HSE06 predicts that Cs2SeF4Cl2 (I4/m, No. 87) has a theoretical band gap of 3.88 eV. r2SCAN+D3(BJ) gives LiNaGeF6 (P312, No. 149) a theoretical band gap of 7.25 eV. DD-RSH-CAM gives tetragonal HfSrO3 (I4/mcm, No. 140) (+1% (001) biaxial strain) a theoretical direct gap Eg,dir of 6.982 eV. In experiments on HfSrO3 (Pnma), the band gap is 6.1 eV (film, spectroscopic ellipsometry). r2SCAN predicts that V2SrO6 (C2/m, No. 12) (biaxially strained by +2.4% in the (010) plane, cell otherwise fixed) (remark: without LO-TO splitting) has a highest phonon wavenumber at q = 0 (without LO–TO splitting) of 950 1/cm.